First-principles data

We ran r2SCAN+rVV10 on wurtzite Al0.75Sc0.25N carrying Hf on the cation sublattice at 4.17% site occupancy and C on the anion sublattice at 4.17% site occupancy (fully relaxed Al34Sc12Hf2C2N46 supercell, one special quasi-random structure) and found that its (Z*11 + Z*22)/2 of Al, mean, with axis 3 along c is 2.62 e, its mean Born effective charge of aluminum parallel to the c axis is 2.74 e, its (Z*11 + Z*22)/2 of Sc, mean, with axis 3 along c is 3.05 e, its mean Born effective charge of scandium parallel to the c axis is 3.35 e, its (Z*11 + Z*22)/2 of Hf, mean, with axis 3 along c is 3.13 e and its mean Born effective charge of hafnium parallel to the c axis is 3.91 e.

We ran r2SCAN meta-GGA on Si on the Al site next to H in an interstitial position in corundum (Al2O3) (in the q = 0 charge state) (remark: such values missed their lab check) and found that its average change in oxygen 1s binding energy from its perfect-crystal value for 2 atoms 2.9 Å from the defect center (initial-state approximation) is 0.00 eV and its initial-state O 1s core-level binding energy shift relative to the pristine crystal for an atom 4.2 Å from the defect center is -0.77 eV.

We ran DFT (PBEsol) on rutile TiO2 ((001) film strained 25% of the way to the lattice of WO2, space group I-4, the ideal rutile cell's axes a ≤ b, single domain at 0 K and fixed strain) (remark: the same calculation in r2SCAN+rVV10 missed its lab check; seems to include a switch that may be irreversible; undoped rutile TiO2 comes out much too soft) and found that its out-of-plane dielectric constant between fields of ±1 MV/cm is 510, its induced OOP polarization at a bias field of 1 MV/cm is 44.99 μC cm⁻² and its ESD (1 MV/cm, field normal to film) is 19.59 J/cm³.

When β-Si3N4(0001) precovered with 6.0 F nm⁻² and 6.0 NH nm⁻², with a further 0.7 HF nm⁻² adsorbed (1.50 nm² surface cell) is calculated with r2SCAN+rVV10 (remark: from a provisional projection), the mean H-F ICOHP for added H bonded to 1 F is -9.50 eV and the ICOBI-derived mean bond order of H–F bonds formed by added H having 1 F in the first coordination shell is 0.67.

When tetragonal (P42/nmc) Hf0.5Zr0.5O2 with Ca on 3.12% of the cation sites and compensating vacancies on 1.56% of the O sites (clamped to the polar phase's (111) plane at +2% biaxial strain, in its own lowest orientation, one quasi-random Zr16Hf15CaO63 cell) is calculated with r2SCAN+rVV10 (remark: the tetragonal cell is distorted, and is tetragonal only on average), the mean atomic charge of Ca from Bader analysis is 1.59 e, the mean atomic charge of Hf from Bader analysis is 2.73 e, the mean atomic charge of Zr from Bader analysis is 2.69 e and the mean atomic charge of O from Bader analysis is -1.36 e.

When the gas-phase reaction Mo(NtBu)2(NMe2)2 + SiH4 → Mo(NtBu)2H(NMe2) + SiH3(NMe2) is calculated with r2SCAN-D4//ωB97M-V (remark: not checked against measurements; a lower saddle may have been missed), the HTS − ΣH(separated reactants) at 298 K, one step is 39.2 kJ/mol.

We ran B2GP-PLYP-D3(BJ)//ωB97X-D3(BJ) on dissociative electron attachment to gas-phase OsOF3 yielding OsF3⁻ + O (remark: not checked against measurements) and found that its thermodynamic threshold (T = 0 K) is 2.97 eV.

We ran r2SCAN-D4//ωB97X-D3(BJ) on the gas-phase dissociative ionization e⁻ + Si(SiMe3)Cl3 → SiCl3 + SiMe3⁺ + 2 e⁻ (remark: not checked against measurements) and found that its thermodynamic threshold (T = 0 K) is 9.59 eV.

We ran r2SCAN+rVV10 on a neutral Si atom on Ga's site in hydrogen-covered GaN(000-1) (three out of four top-layer atoms carry H, 1.05 nm² simulation cell) (remark: its electronic state is in doubt; the polar slab has an unscreened field) and found that its d_mean of the Si–host bonds, Si in the 2nd atomic layer is 1.77 Å.

When P_Pt at the (111) intrinsic stacking fault in Pt (Fm-3m) is calculated with PBEsol on r2SCAN geometries (remark: not checked against measurements; a lower structure may be missing; may be too low, as whole planes slid), the E_seg at the site nearest the fault plane, negative for binding is -0.604 eV.

When AlMe3 adsorbed on a free monolayer of WS2 (molecular adsorption, coverage 0.72 nm⁻²) is calculated with RPA+rSE@PBEsol//r2SCAN+rVV10 (remark: not checked against measurements; counts from the monomer, though the vapour can be largely dimers), the adsorption energy, defined as E(adsorbate/surface) − E(surface) − E(free adsorbate) is -0.53 eV.

We ran r2SCAN+rVV10 on NF3 on a distorted clean cubic TaN(100) surface (coverage 0.65 per nm², reacted: split into N (on Ta) and 3 × F (on Ta), 3 F-N bonds opened) (remark: the thin slab distorts; the surface is metastable, as it has a lower form) and found that its d_min(N_ads-Ta_surf) is 1.83 Å and its d_min(F_ads-Ta_surf) is 1.88 Å.

We ran DFT-LDA on polar orthorhombic (Pca21) ZrO2 with Ti on 12.5% of the cation sites ((001) film at -2% biaxial strain, one quasi-random Zr28Ti4O64 cell, single domain, axis 1 the long one and 3 along the polarization as counted from fluorite) (remark: not checked against measurements) and found that its stiffness tensor element c44 is 85 GPa, its stiffness tensor element c55 is 98 GPa and its stiffness tensor element c66 is 145 GPa.

We ran DFT (PBEsol) on polar orthorhombic (Pca21) ZrO2 with Si on 6.25% of the cation sites and Ce on 6.25% of the cation sites (stress-free, one quasi-random Zr28Si2Ce2O64 cell) (remark: not checked against measurements) and found that its tr(ε∞)/3 is 5.59.

When Nb4N5 (I4/m) is calculated with r2SCAN meta-GGA, the cell length a is 6.881 Å and the length of lattice vector c is 4.279 Å. As measured, Nb4N5 (I4/m) has a = 6.853, c = 4.27 Å (powder).

When the noncentrosymmetric orthorhombic Pca2₁ polymorph of Hf0.5Zr0.5O2 ((111) film, in-plane biaxial strain +3%, a single quasi-random Hf16Zr16O64 configuration) is calculated with DFT (PBEsol) (remark: not checked against measurements), the average low-frequency dielectric constant at constant strain is 29.4, the κ along the surface normal of the film (static, fixed strain) is 27.2, the tr(ε∞)/3 is 5.31, the static dielectric tensor component ε11 at fixed strain, with 1 along the long axis a is 23.0, the static dielectric constant along b at fixed strain is 32.4 and the static dielectric constant along the polar c axis at fixed strain is 32.7.

We ran r2SCAN meta-GGA on In_i in amorphous TaN (inserted into the largest voids, then relaxed, average over sites) (remark: not checked against measurements; a learned potential made the glass) and found that its solution energy with bulk indium as the reference state is 1.82 eV.

When an individual Nb atom on the (110) surface of Mo is calculated with RPBE (remark: the same calculation in r2SCAN+rVV10 missed its lab check on metal adatoms), the adsorption energy relative to the free atom (negative = bound) is -5.667 eV.

We ran transition-state theory on rev-vdW-DF2//r2SCAN+rVV10 on MoCl5 adsorbed on a full inhibitor layer of tris(dimethylamino)(methyl)silane (bound by SiMe(NMe2)3 → SiC5H15N2* + C2H6N*; 1.3 per nm²) on clean (110) facet of W (cell footprint 1.48 nm², gas pressure set to 10 Pa) (remark: not checked against measurements; the inhibitors move aside, over an unknown barrier; with estimated vibrations) and found that its log10 θ_mol,eq (fractional, non-reactive) at 400 °C is 0.0.

When layered hexagonal (held flat) Al0.67Sc0.33N with La on 16.7% of the cation sites (clamped to the wurtzite phase's (0001) plane at -2% biaxial strain, one quasi-random Al24Sc16La8N48 cell) is calculated with r2SCAN+rVV10, the average effective coordination number of Al is 3.5, the mean bond distance of Al to its bonded neighbours is 1.855 Å, the average effective coordination number of Sc is 4.1, the mean bond distance of Sc to its bonded neighbours is 2.078 Å, the average effective coordination number of La is 3.7 and the mean bond distance of La to its bonded neighbours is 2.313 Å.

We ran transition-state theory on r2SCAN+rVV10 on the reaction Mo(CO)5* + H2 → Mo(CO)4(H2)* + CO on amorphous Ta2O5 (4.7 OH/nm²) after the reaction Mo(CO)6 → Mo(CO)5* + CO (cell footprint 1.27 nm², gas pressure set to 10 Pa) (remark: not checked against measurements; one patch of a glass that a learned potential made; the adsorbed and transition states count from slightly different forms of the surface; the ligand could probably leave far faster unaided; the reference surface relaxed to a lower form; the saddle may be that of another motion; the slab has a lower form) and found that its base-10 logarithm of the Arrhenius A factor for reaction from the adsorbed precursor state in s⁻¹ at 250 °C is 13.5 and its log10 of the surface reaction rate constant relative to the adsorbed state, k in s⁻¹, T = 250 °C is 3.2.

When aqueous [Co(NH3)(OH)(H2O)4]²⁺ (octahedral, singlet) is calculated with B3LYP-D4/C-PCM with no outer waters, the Co–NH3 bond length is 1.918 Å, the r(Co-OH) is 1.839 Å, the minimum Co–O(H2O) bond distance is 1.931 Å and the d_max(Co–OH2) is 1.988 Å.

We ran HSE06 (relaxed in HSE06) on an O vacancy in amorphous In-Ga-Zn oxide (In:Ga:Zn = 1:2:1) (171-atom sample no. 8) (remark: a learned potential made the glass; not checked against measurements; the highest saddle's energy is only estimated; corrected for the glass's own relaxation) and found that its macroscopic migration barrier, highest saddle on the easiest long-range path minus deepest-site energy, q = +2 is 1.34 eV.

When the gas-phase dissociation Hf(NMe2)2(OiPr) → Hf(NMe2)(OiPr) + NMe2 is calculated with B2GP-PLYP-D3(BJ)//ωB97X-D3(BJ) (remark: not checked against measurements), the BDE(0 K) is 3.75 eV.